Computed values

Cs₂NaIrCl₆ (P3̄m1, no. 164) by GGA-PBEsol => volume 30 Å³/atom
SrCa₄CdSe₆ (C2/m, no. 12) by HISS+SOC => calculated smallest direct gap 3.245 eV
WPdNi₄ (F4̄3m, no. 216) by SevenNet-0 (machine-learned potential) => volume 12 Å³/atom
Ga₂O₃ (Pnma, no. 62) by r²SCAN => mean distance to the nearest neighbour 1.865 Å, lattice constant a 5.555 Å, lattice constant b 2.914 Å, mean distance from the Ga site to its first shell of neighbours 2.323 Å
TiTaZn4 (P4/mmm) by HSE => density of states within about 0.2 eV of the Fermi level 0.327 states/eV per atom, shear modulus (Hill average) 65.37 GPa, Young's modulus (Hill average) 165.1 GPa, elastic constant C11 202.4 GPa, elastic constant C12 76.23 GPa, elastic constant C13 85.53 GPa
Ti3WZn2 (P4/mmm) by r²SCAN => resistivity times mean free path, ρλ (along c) 36.93 10⁻¹⁶ Ω m²
ScRuCo₂C (P4/mmm, no. 123), biaxially strained by -1% in the (001) plane by r²SCAN => lowest optical phonon at the zone centre (negative if imaginary) 150.4 cm⁻¹
BaZnCd₃ (I4mm, no. 107) by PET-OMat-S (machine-learned potential) (remark: without LO-TO splitting) => highest zone-center phonon frequency 125 cm-1
CrFe₄Co (F4̄3m, no. 216) by GGA-PBEsol (remark: doubtful; without LO-TO splitting) => highest zone-center phonon frequency 443 cm-1
YPd₆Al (P4/mmm, no. 123) by GGA-PBEsol => elastic constant C33 208.3 GPa, elastic constant C44 84.93 GPa, Poisson's ratio (Hill average) 0.348, longitudinal speed of sound in a polycrystal 4.852 km/s, transverse speed of sound in a polycrystal 2.341 km/s, elastic Debye temperature 314.2 K
Rb₂PdCuCl₆ (Fm3̄m, no. 225) by GGA-PBEsol => bulk modulus 47 GPa
SrCu2Si (P63/mmc) by r2SCAN+SOC => volume 20 Å³/atom
YLuAt₆ (Amm2, no. 38) by MGGAC => mean electron effective mass 0.72 m_e
Ag₂Au (I4/mmm, no. 139), biaxially strained by +2% in the (001) plane by r²SCAN => volume 17 Å³/atom
Cs₂Sr₂PBi (P4mm, no. 99), (100)-plane biaxial strain: +3%, cell clamped out of plane by HSE12 => calculated band gap 1.5 eV
InBiSb₂Se₂Te₄ (Pm, no. 6) by BEEF-vdW => formation energy -0.2 eV/atom
CrAlS₃ (Cmc2₁, no. 36) by DD-r2SCANH => net magnetic moment 0.6 μB/atom
ScInS₃ (P2₁/m, no. 11), uniaxial [010] strain of +1.5%, laterally clamped by GLLB-SC => calculated band gap 3.4 eV
Ti3InN (Pm-3m), +3% uniaxial strain along [001] by r²SCAN (remark: without LO-TO splitting) => highest zone-center phonon frequency 608 cm-1
ordered Mg₀.₅Cd₀.₂₅Zn₀.₂₅S (I4̄2m, no. 121) by r²SCAN => mean electron effective mass 0.23 m_e
Mg₂SiO₄ (P3̄m1, no. 164) by GGA-PBEsol => volume 10 Å³/atom; vs expt.: Mg2SiO4 (Pnma): volume 10.31 Å³/atom (77 K, diffraction)
ordered Hf₀.₇₅Ti₀.₂₅TaGe (I4mm, no. 107) by r²SCAN => formation energy -0.6 eV/atom
Ti4NbCo (P4/mmm) by mBEEF => density of states within about 0.2 eV of the Fermi level 1.087 states/eV per atom, spin polarisation near the Fermi level 1.85 %, largest spin moment on one atom 1.212 μB
BaSr₂NiO₄ (C2/c, no. 15) by GGA-PBEsol => bulk modulus 87 GPa